compound & space group & theory & shear modulus of a randomly oriented polycrystal [GPa] & polycrystalline Young's modulus E [GPa] & Poisson coefficient ν in the isotropic approximation & C$_{11}$ [GPa] & C$_{12}$ [GPa] & C$_{13}$ [GPa] & measured \\
\hline
UO$_{2}$ & Fm-3m & r2SCANh & 89.9 & 236 & 0.313 & 391 & 120 & 120 & shear modulus = 85 GPa, Young's modulus = 192.9 GPa (ceramic, 298 K, sample density 10.37 g/cm3), Poisson's ratio = 0.321 (fluorite, ceramic, 300 K, corrected to full density, sound speeds), C11 = 396 GPa (cubic, single crystal, 298 K), C12 = 121 GPa (cubic, single crystal, 298 K) \\
α-CaF$_{2}$ & - & LDA & 47.3 & 123 & 0.298 & 186 & 59.1 & 59.1 & shear modulus = 42.7 GPa (298 K, ultrasonic pulse superposition), Young's modulus = 111 GPa (polycrystal), Poisson's ratio = 0.29 (fluorite), C11 = 165 GPa (fluorite, single crystal, 298 K), C12 = 44.8 GPa (fluorite, single crystal, 298 K) \\